First-principles data

Calculations on Ba4Co2Sc2O11 (#8) with r2SCAN+U yield a net moment of 0.00 μB/atom.
With r2SCAN+rVV10, we obtain for Li2PtSe2 (Immm) a net moment of 0.00 μB/atom.
Calculations on Cr3CoPt4 (#123) with DFT-PBE yield a density of 14.72 g/cm³, an energy above competing phases of 40 meV/atom, a cohesive energy of 5.18 eV/atom and a states at Fermi level of 0.76 per eV per atom.
Calculations on Nd2Cu2Cd (#65) with DFT-r2SCAN yield an energy of formation of -0.28 eV/atom.
Calculations on Sb3S4I (#11) with r2SCAN+rVV10 yield a net moment of 0.00 μB/atom.
Calculations on YMgB6 (Cmmm) with DFT-r2SCAN yield a net moment of 0.00 μB/atom.
Calculations on K2Be3SiAs4 (Cm) with r2SCAN+rVV10 yield a net moment of 0.00 μB/atom.
With DFT-r2SCAN, we obtain for NaRa2IO6 (Fm-3m) a volume of 15.3 Å³/atom.
With DFT-r2SCAN, we obtain for Ta2WN2 (#139) a density of 16.21 g/cm³, a cohesive energy of 7.64 eV/atom and a states at Fermi level of 0.299 per eV per atom.
With DFT-r2SCAN, we obtain for CsIrAuAs (P4/nmm) an energy of formation of -0.43 eV/atom.
With r2SCAN+rVV10, we obtain for CsTaS3 (Pna21) a computed band gap of 0.69 eV.
With DFT-r2SCAN, we obtain for ZrCoInGa4 (P4/mmm) a net moment of 0.00 μB/atom.
Calculations on CrPSe3 (Cmc21) with DFT-r2SCAN yield a density of 4.59 g/cm³, an energy above competing phases of 29 meV/atom and a cohesive energy of 3.34 eV/atom.
Calculations on Hf2Pd2In (P4/mbm) with DFT-r2SCAN yield a centre of the filled Pd d states of -4.13 eV.
With DFT-r2SCAN, we obtain for Na3Cd2OsO6 (#12) an energy of formation of -1.49 eV/atom.
With DFT-r2SCAN, we obtain for LiPrPb6 (#225) a volume of 29.1 Å³/atom.
With r2SCAN+rVV10, we obtain for LaMgBi (I4/mmm) an energy of formation of -0.78 eV/atom.
Calculations on Tb2Ni3Sb4 (#115) with DFT-r2SCAN yield a density of 8.62 g/cm³ and a states at Fermi level of 0.451 per eV per atom.
With DFT-r2SCAN, we obtain for VCrFeSb3 (#161) a net moment of 0.00 μB/atom.
With DFT-r2SCAN, we obtain for KRhO3 (#221) a net moment of 0.48 μB/atom.
Calculations on Ni2ZrS4 (#65) with DFT-r2SCAN yield a computed least direct gap of 1.00 eV.
With DFT-PBE, we obtain for Na2ZrSe3 (#12) a volume of 24.5 Å³/atom. Experiment gives it a volume of 23.81 Å³/atom (diffraction).
Calculations on Ba2SrIrO6 (R-3) with DFT-r2SCAN yield a largest atomic moment of 1.17 μB, a magnetisation of 0.00 T and a lead of parallel spins over the best other order of -40 meV per magnetic atom.
Calculations on TmNi2Al3 (P6/mmm) with DFT-PBE yield an energy of formation of -0.66 eV/atom.